Au4AlO2 in R-3m, rhombohedral
functional: r2SCAN
bulk elastic modulus: 172 GPa

potarite (PdHg) in P4/mmm, (101) surface, slab: large
functional: RPBE
energy of adsorption of OH (GGA-RPBE): 0.92 eV

LiTa2N3 in C2/m, monoclinic
functional: r2SCAN
volume per atom: 10.0 Å3/atom

Cs3CaSn2Br9 in Pnma, orthorhombic
functional: r²SCAN+rVV10
volume per atom: 35.7 Å3/atom

NaCrAs in P4/nmm, tetragonal, (001) surface
functional: r²SCAN+rVV10
E_surf: 0.39 J/m2

ordered MgBe2Ga0.5Al1.5N4 in P-3m1, trigonal
functional: r2SCAN
shear modulus: 140 GPa
Young modulus: 340 GPa

Hf3N2Te in P6_3/mmc, hexagonal, (0001) surface
functional: r2SCAN
E_vac − EF: 4.33 eV

CsHTe in Pnna, orthorhombic
functional: HSE06
magnetization M: 0.00 μ_B/atom

Ca3SiO5 in P4/ncc, tetragonal, (100) surface
functional: r2SCAN
remark: about 2.0 eV more on a face of like energy
semilocal ionisation potential IP = E_vac − EV: 4.34 eV
semi-local DFT electron affinity (EA): -0.39 eV

TiNi4Ga3 in R-3m, rhombohedral
functional: r2SCAN
magnetization M: 0.00 μ_B/atom

HfV2O6 in C2/m
functional: r²SCAN+U+rVV10
mass per unit volume: 5.26 g/cm^3
ΔE vs. competing phases: 85 meV/atom

Cr2Si9C9P4 in R3m
functional: r2SCAN
computed band gap: 0.18 eV

RhNbO4 in Cmmm
functional: HSE06
computed minimum direct energy gap: 0.77 eV

KNdS2 in R-3m, rhombohedral
functional: the study of doping limits (r²SCAN+rVV10, against HSE06's band edges)
VBM-referenced Fermi energy at the hole-doping limit: 0.60 eV
n-type dopability limit below the conduction-band minimum (CBM): -0.46 eV
larger of the n-type and p-type doping limits: 0.60 eV

WP8O12 in R-3m
functional: r2SCAN
heat of formation: -1.69 eV per atom

Cs4TeO5 in I4, tetragonal
functional: r2SCAN
computed band gap: 2.44 eV

KCu2BS3 in Pnma, orthorhombic, (010) surface
functional: r²SCAN+rVV10
E_surf: 0.37 J/m2

NaBC in P-6m2
functional: r2SCAN
computed band gap: 0.65 eV

Sc2CO in R-3m, rhombohedral
functional: r2SCAN
mass per unit volume: 4.09 g/cm^3
atomization energy per atom: 6.75 eV per atom
D(EF): 0.022 per eV per atom

Bi2OS2 in Cmcm, orthorhombic
functional: HSE06
computed minimum direct energy gap: 1.24 eV
observed: Bi2OS2 (P4/nmm): optical gap 0.99 eV (from a Tauc plot that assumes a direct transition, at an unstated temperature, by diffuse reflectance, on a powder)

K3GaV2O8 in C2, monoclinic
functional: GW (G0W0@r²SCAN)
computed band gap: 6.24 eV

Co3Cu4 in I4/mmm, tetragonal
functional: r2SCAN
volume per atom: 11.2 Å3/atom

Li2MgBr4 in Fmmm
functional: r²SCAN+rVV10
mass per unit volume: 3.71 g/cm^3
ΔE vs. competing phases: 28 meV/atom
atomization energy per atom: 3.27 eV per atom

Ti5V4C6 in P21/m, (100) surface
functional: r2SCAN
E_vac − EF: 3.83 eV

TaMo2C3 in P63/mmc
functional: a learned potential, quasi-harmonic to first order, on a structure that the potential relaxed and DFT didn't
direction-averaged linear CTE at room temperature (MLIP): 4.7 ppm/K
average coefficient of linear thermal expansion between 300 and 1000 K from a machine-learned interatomic potential: 5.8 ppm/K
Grüneisen γ (300 K, ML potential): 1.72
MLIP-predicted isochoric thermal pressure coefficient at room temperature: 4.83 MPa/K
MLIP-predicted coefficient of thermal expansion αa at room temperature: 4.4 ppm/K
linear thermal expansivity parallel to b at room temperature (machine-learned force field): 4.4 ppm/K

AuGaAl in F-43m, cubic
functional: r2SCAN
shear modulus: 28 GPa
Young modulus: 78 GPa

CuNbF8 in P-1, triclinic
functional: r²SCAN+rVV10
bulk elastic modulus: 24 GPa

KNaSi4O9 in R3, rhombohedral
functional: r2SCAN
mass per unit volume: 2.32 g/cm^3
atomization energy per atom: 5.87 eV per atom

Hf6Pb3C4 in P63/mmc
functional: PBEsol
magnetization M: 0.00 μ_B/atom

Ni3InC in P63/mmc, (10-10) surface
functional: r2SCAN
DFT-r2SCAN adsorption energy of atomic hydrogen: -0.34 eV

Li4Sr2CaSi2N6 in C2/m, monoclinic, (110) surface
functional: r2SCAN
E_surf: 1.15 J/m2

Sr3Y8CuF32 in P1, triclinic
functional: r2SCAN
mass per unit volume: 4.74 g/cm^3
ΔE vs. competing phases: 57 meV/atom
atomization energy per atom: 5.81 eV per atom